Task: estimate the PET-OMat-S (machine-learned potential) result for Ta2MnRu3 (P4/mmm).
Answer: lowest optical phonon frequency at Γ (imaginary shown as negative) 79.61 cm^-1

Q: What does WC give for L10 CoNi (P4/mmm) (started as Cmmm)?
A: The density of states within about 0.2 eV of the Fermi energy is 1.087 states/eV per atom, the mean Fermi speed is 3.392 10⁵ m/s, the DOS spin polarization near EF is -71.88 % and the highest spin magnetic moment among all atomic sites is 1.708 μB.
Measurements on CoNi (alloy, Fm-3m) find an ordered moment of 1.8 μB (for Co, neutron diffuse scattering).

Task: estimate the DFT-PBEsol result for LaZrO2 (R-3m).
Answer: ΔEf -2.77 eV atom⁻¹

Q: What does DFT (r2SCAN) give for Ba2CoHgO4 (P2/m)?
A: The net magnetization is 0.38 μ_B/atom.

Task: estimate the DFT (r2SCAN) result for Sn2Ge5S7 (R-3m).
Answer: mass density 4.678 g/cm^3, average nearest-neighbor distance ⟨dNN⟩ 2.736 Å, a-axis length 3.887 Å, cell length c 67.16 Å and S-site bond length averaged over the 6 nearest neighbours 2.757 Å

Q: What does hybrid DFT (HSE06) give for Sr4Ag6AlGa (Fmm2)?
A: The calculated band-gap energy is 0.00 eV.

Task: estimate the DFT-PBEsol result for BaPb3S4 (Cmmm).
Answer: compression modulus 56 GPa

Task: estimate the HSE06+D3(BJ) result for C24Cl16N2 (P21/c).
Answer: calculated lowest direct band-gap energy E_dir 2.096 eV

Task: estimate the HSEsol+SOC result for ScPtAgAl (F-43m).
Answer: density of states within about 0.2 eV of the Fermi energy 0.363 states/eV per atom and mean Fermi speed 6.817 10⁵ m/s

Q: What does DFT (r2SCAN) give for LaAgOSe (P4/nmm)?
A: The elastic tensor component C13 is 50.47 GPa, the elastic tensor component C33 is 87.96 GPa, the elastic tensor component C44 is 32.67 GPa, the polycrystalline Poisson's ratio ν (Hill average) is 0.288, the longitudinal sound velocity vl (polycrystalline) is 4.167 km/s and the S-wave velocity of the polycrystalline material is 2.272 km/s.

Task: estimate the M11 result for K3NaNb4O12 (Im-3m) (-3.6% biaxial strain in (111), no Poisson relaxation).
Answer: calculated lowest direct band-gap energy E_dir 8.524 eV

Task: estimate the PBEsol+SOC result for WIrCo2 (Cmcm).
Answer: net magnetization 0.13 μ_B/atom

Q: What does DFT (r2SCAN) give for ReNiSn (F-43m)?
A: The a-axis length is 5.904 Å, the mass density is 11.73 g/cm^3 and the average nearest-neighbor distance ⟨dNN⟩ is 2.557 Å.

Q: What does DFT-PBEsol give for Ba3ScRu2O9 (P-3m1)?
A: The net magnetization is 0.00 μ_B/atom.

Task: estimate the DFT (r2SCAN) result for Sc5InN6 (P4/mmm) (-3% biaxial strain in the (001) plane).
Answer: V/N 11.2 Å^3/atom

Q: What does r2SCAN+D3(BJ) give for C10H8N2 (P21/c) (pressurized to 1.5 GPa)?
A: The V/N is 9.1 Å^3/atom.
As measured, C10H8N2 (P21/c) at ambient pressure has a volume of 10.67 Å³/atom (100 K, diffraction).

Q: What does DFT (LDA) give for MnPd3Au4 (Immm)?
A: The net magnetization is 0.56 μ_B/atom.

Q: What does SCAN+rVV10 give for ZrNiBi (Cmcm)?
A: The density of states within about 0.2 eV of the Fermi energy is 0.573 states/eV per atom.

Q: What does optPBE-vdW give for TiSb3P (Pm) (+3% uniaxial strain along [010])?
A: The V/N is 25.3 Å^3/atom.

Task: estimate the DFT-PBEsol result for PtCo4Pd (P3m1).
Answer: V/N 12.1 Å^3/atom

Q: What does DFT-PBEsol give for Sr2W3O8 (C2/m) (-2.4% equibiaxial strain in (010))?
A: The V/N is 12.8 Å^3/atom.

Task: estimate the DFT (r2SCAN) result for Sc3TiC2 (P63/mmc) (at 6 GPa).
Answer: a-axis length 3.265 Å, cell length c 20.86 Å, mass density 3.566 g/cm^3, average nearest-neighbor distance ⟨dNN⟩ 2.386 Å and C-site bond length averaged over the 6 nearest neighbours 2.269 Å

Task: estimate the DFT (LDA) result for CsKTeSe (P3m1) (+1.2% uniaxial strain along [11-20]).
Answer: E(ε) − E(0) 0.238 meV atom⁻¹ and longitudinal stress in uniaxial tension (+) or compression (−) 0.158 GPa

Task: estimate the DFT (r2SCAN) result for CuAuSn (I4/mmm) (+2% equibiaxial strain in (001)).
Answer: density of states within about 0.2 eV of the Fermi energy 0.301 states/eV per atom and average in-plane stress (σxx + σyy)/2 (tensile > 0) 1.913 GPa

Q: What does MEAM (force field) give for Fe6Co2MnNi (P4mm) (P4mm chemical order, 0% hetero-pairs)?
A: The V/N is 11.7 Å^3/atom.

Task: estimate the PET-OMat-S (machine-learned potential) result for Ti2PdNiSi4 (Pm).
Answer: V/N 13.8 Å^3/atom

Q: What does rev-vdW-DF2 give for BaPd3Ge (Imma)?
A: The density of states within about 0.2 eV of the Fermi energy is 0.441 states/eV per atom.

Task: estimate the DFT (r2SCAN) result for Mn3Al3SiGe2 (Amm2).
Answer: relative energy vs. Fmm2 ordering -0.020 meV atom⁻¹

Task: estimate the DFT (r2SCAN) result for Mn5Ni (P-62m).
Answer: elastic tensor component C33 551.8 GPa, elastic tensor component C44 121.1 GPa, polycrystalline Poisson's ratio ν (Hill average) 0.337, longitudinal sound velocity vl (polycrystalline) 7.095 km/s, S-wave velocity of the polycrystalline material 3.514 km/s and elastic Debye temperature θD 538.9 K

Q: What does DFT (r2SCAN) give for Cu3Ga2Sb (P4/mmm)?
A: The ΔEf is 0.17 eV atom⁻¹.

Task: estimate the TPSS result for zirconium trisulfide (Cmcm) (pressurized to 3 GPa).
Answer: harmonic average of the effective mass of holes over crystal directions 1.748 m_e
In experiments on ZrS3 (P21/m) at ambient pressure, the hole mass is 0.87 m_e (along b, nano-ARPES).

Task: estimate the PBEsol+D3(BJ) result for BaAuZn2Ga (I4mm).
Answer: density of states within about 0.2 eV of the Fermi energy 0.526 states/eV per atom